* In₈SbAs₇ [F4̄3m], T/K = 300: r²SCAN+rVV10 frequency below which phonons contribute 50% of κL 29 cm^-1, frequency below which phonons contribute 90% of κL 76 cm^-1
* InGaSeS [P3̄m1]: r²SCAN+rVV10 average frequency weighted by the In partial VDOS 122 cm^-1, average frequency weighted by the Ga partial VDOS 167 cm^-1, average frequency weighted by the Se partial VDOS 148 cm^-1, average frequency weighted by the S partial VDOS 252 cm^-1
* CsPrHgSe₃ [Cmcm]: r²SCAN+rVV10 vib. free energy (50 K) 17 meV per atom, vib. free energy (100 K) 8 meV per atom, vib. free energy (200 K) -23 meV per atom, vib. free energy (298 K) -66 meV per atom, vib. free energy (600 K) -244 meV per atom, vib. free energy (1000 K) -539 meV per atom
* Cu₂ZnSiSe₂S₂ [Fmm2], n-type carriers: r²SCAN with spin–orbit coupling largest ratio of power factor to scattering time at 300 K 4.8 ×10¹⁰ W/(m K² s), largest ratio of power factor to scattering time at 600 K 19 ×10¹⁰ W/(m K² s), largest ratio of power factor to scattering time at 900 K 41 ×10¹⁰ W/(m K² s)
* Sc(TeO₃)F [Pnna]: r2SCAN vib. free energy (50 K) 62 meV per atom, vib. free energy (100 K) 60 meV per atom, vib. free energy (200 K) 49 meV per atom, vib. free energy (298 K) 30 meV per atom, vib. free energy (600 K) -63 meV per atom, vib. free energy (1000 K) -244 meV per atom
* PrGaO₃ [Pnma]: r2SCAN one-dimensional rms displacement of Pr atoms at 0 K 0.032 Å, one-dimensional rms displacement of Ga atoms at 0 K 0.034 Å, one-dimensional rms displacement of O atoms at 0 K 0.055 Å
* CdZn₇Se₈ [F4̄3m]: r2SCAN average linear CTE at 100 K 4.0 ppm/K, average linear CTE at 200 K 7.0 ppm/K, average linear CTE at 300 K 7.8 ppm/K, average linear CTE at 400 K 8.1 ppm/K, average linear CTE at 500 K 8.2 ppm/K, average linear CTE at 700 K 8.4 ppm/K
* SrGeS₃ [C2/m]: r²SCAN and r²SCAN+rVV10 highest infrared-active longitudinal optical mode frequency 483 cm^-1
* RbCaSb [P4/nmm]: r²SCAN+rVV10 square root of the c-axis mean-square displacement (MSD) of Rb at 298 K 0.155 Å, root-mean-square displacement of rubidium perpendicular to the c axis at 298 K 0.198 Å, square root of the c-axis mean-square displacement (MSD) of Ca at 298 K 0.143 Å, root-mean-square displacement of calcium perpendicular to the c axis at 298 K 0.114 Å, square root of the c-axis mean-square displacement (MSD) of Sb at 298 K 0.130 Å, root-mean-square displacement of antimony perpendicular to the c axis at 298 K 0.121 Å
* Ca4BiSbO [I4mm]: HSE06 with spin–orbit coupling intrinsic carrier concentration ni at T = 600 K 4.1e+14 cm^-3, intrinsic carrier concentration ni at T = 900 K 3e+16 cm^-3
* Ag₂MgGeS₄ [I4̄]: r2SCAN position of the strongest Raman peak 358 cm^-1, area % of the strongest Raman peak 41, Raman efficiency of the strongest peak 2700 ×10⁻⁹ per cm per sr, summed Raman efficiency ΣS_i (all peaks) 6700 ×10⁻⁹ per cm per sr, isotropic average of the electronic dielectric tensor 5.71
* YBO₃ [Cmcm]: r2SCAN mean atomic volume 10.9 Å^3/atom [expt.: volume 10.89 Å³/atom (diffraction)]
* manganese cordierite Mn₂Al₄Si₅O₁₈, T/K = 600: r²SCAN+U κL,a 2.6 W m-1 K-1, κL along b 2.8 W m-1 K-1, lattice thermal conductivity along the c axis 3.5 W m-1 K-1
* corundum-type In₂O₃ [R3̄c]: r2SCAN mean on-site interatomic force constant (IFC) for In 259 N/m, mean on-site interatomic force constant (IFC) for O 186 N/m
* HfNF [P21/c], at 300 K: r2SCAN median group speed of heat-carrying modes in the direction of best heat conduction 2.7 km/s, median phonon scattering time for heat-carrying modes in the direction of best heat conduction 3.0 ps
* wolframite-type MgWO₄ [P2/c]: r2SCAN largest phonon frequency in the Brillouin zone 929 cm^-1, frequency of the uppermost LO branch as q → 0 924 cm^-1, mean phonon frequency 410 cm^-1, Debye temperature θD from the average phonon frequency 786 K, largest phonon band gap 0 cm^-1, zero-point energy correction 76.2 meV per atom
* SmCdGa [P-62m], electrons: HSE06 900 K Seebeck coefficient when doped to 1e+18 carriers per cubic centimeter -24 μV K⁻¹, 900 K Seebeck coefficient when doped to 1e+19 carriers per cubic centimeter -25 μV K⁻¹, 900 K Seebeck coefficient when doped to 1e+20 carriers per cubic centimeter -27 μV K⁻¹, 900 K Seebeck coefficient when doped to 1e+21 carriers per cubic centimeter -37 μV K⁻¹
* CdSnGeAsP [P1], n-type carriers: HSE06 with spin–orbit coupling 600 K Seebeck coefficient when doped to 1e+18 carriers per cubic centimeter -64 μV K⁻¹, 600 K Seebeck coefficient when doped to 1e+19 carriers per cubic centimeter -113 μV K⁻¹, 600 K Seebeck coefficient when doped to 1e+20 carriers per cubic centimeter -146 μV K⁻¹, 600 K Seebeck coefficient when doped to 1e+21 carriers per cubic centimeter -56 μV K⁻¹
* Na₂UF₈ [I4/mmm], valence-band holes: HSE06 with spin–orbit coupling (remark: The holes are so heavy that they may hop rather than move in bands, which the calculation assumes) 600 K Seebeck coefficient when doped to 1e+18 carriers per cubic centimeter 794 μV K⁻¹, 600 K Seebeck coefficient when doped to 1e+19 carriers per cubic centimeter 595 μV K⁻¹, 600 K Seebeck coefficient when doped to 1e+20 carriers per cubic centimeter 398 μV K⁻¹, 600 K Seebeck coefficient when doped to 1e+21 carriers per cubic centimeter 207 μV K⁻¹
* PO₂F [P2₁2₁2₁]: HSE06 ε∞ 2.27, refraction index 1.51, birefringence magnitude 0.073, below-bandgap Fresnel reflectance 0.041, electronic polarizability 3.46 Å³ per formula unit
* TiMoC₂ [R3m]: r2SCAN vib. free energy (50 K) 84 meV per atom, vib. free energy (100 K) 84 meV per atom, vib. free energy (200 K) 79 meV per atom, vib. free energy (298 K) 69 meV per atom, vib. free energy (600 K) 5 meV per atom, vib. free energy (1000 K) -133 meV per atom
* Sr4Bi6O19 [I23], holes: HSE06 with spin–orbit coupling (remark: The holes are so heavy that they may hop rather than move in bands, which the calculation assumes) 600 K Seebeck coefficient when doped to 1e+18 carriers per cubic centimeter 816 μV K⁻¹, 600 K Seebeck coefficient when doped to 1e+19 carriers per cubic centimeter 618 μV K⁻¹, 600 K Seebeck coefficient when doped to 1e+20 carriers per cubic centimeter 418 μV K⁻¹, 600 K Seebeck coefficient when doped to 1e+21 carriers per cubic centimeter 214 μV K⁻¹
* NaGdCl₄ [P1̄]: r²SCAN+rVV10 and HSE06 frequency of the strongest IR mode 244 cm^-1, band strength A of the most intense IR absorption 177 km/mol, IR intensity summed over all modes 986 km/mol, highest infrared-active longitudinal optical mode frequency 305 cm^-1
* AgRhGeS₄ [Imma]: r2SCAN percentage lattice strain Δa/a at 1% volume dilatation 0.35, percent change in lattice parameter b per 1% change in volume 0.30, percent change in lattice parameter c per 1% change in volume 0.35
* La₃VO₆ [Cmc2₁]: r²SCAN+U rms vibrational amplitude of O in the a direction at 298 K 0.097 Å, rms vibrational amplitude of O in the b direction at 298 K 0.092 Å, square root of the c-axis mean-square displacement (MSD) of O at 298 K 0.089 Å
* CaNiPd₃O₈ [R3̄m]: r²SCAN+U vib. free energy (50 K) 72 meV per atom, vib. free energy (100 K) 71 meV per atom, vib. free energy (200 K) 64 meV per atom, vib. free energy (298 K) 50 meV per atom, vib. free energy (600 K) -27 meV per atom, vib. free energy (1000 K) -184 meV per atom
* ZnSeO₃·H₂O [P2₁/c]: r²SCAN+rVV10 rms vibrational amplitude of Se in the a direction at 298 K 0.095 Å, rms vibrational amplitude of Se in the b direction at 298 K 0.106 Å, square root of the c-axis mean-square displacement (MSD) of Se at 298 K 0.089 Å, rms vibrational amplitude of O in the a direction at 298 K 0.106 Å, rms vibrational amplitude of O in the b direction at 298 K 0.140 Å, square root of the c-axis mean-square displacement (MSD) of O at 298 K 0.101 Å
* CuInF₆ [R3̄]: r2SCAN distance between the nearest copper and fluorine atoms 1.88 Å, distance between the nearest indium and fluorine atoms 2.08 Å
* CrZrSnO₆ [P4₂nm]: r²SCAN+U vib. free energy (50 K) 69 meV per atom, vib. free energy (100 K) 68 meV per atom, vib. free energy (200 K) 60 meV per atom, vib. free energy (298 K) 46 meV per atom, vib. free energy (600 K) -35 meV per atom, vib. free energy (1000 K) -196 meV per atom
* ScZnAl₂ [P4/mmm]: r2SCAN Drude plasma frequency in the a direction 5.5 eV, Drude plasma energy ħω_p in the c direction 5.8 eV
* ZnCr2SnO6 [R3]: r²SCAN+U and HSE06 ε∞ 4.60, ionic dielectric constant 7.34, refraction index 2.14, birefringence magnitude 0.024, below-bandgap Fresnel reflectance 0.133, electronic polarizability 13.7 Å³ per formula unit
* NaLaNiWO₆ [P2₁/m]: HSE06 ε∞ 4.37, refraction index 2.09, birefringence magnitude 0.073, below-bandgap Fresnel reflectance 0.125, electronic polarizability 15.1 Å³ per formula unit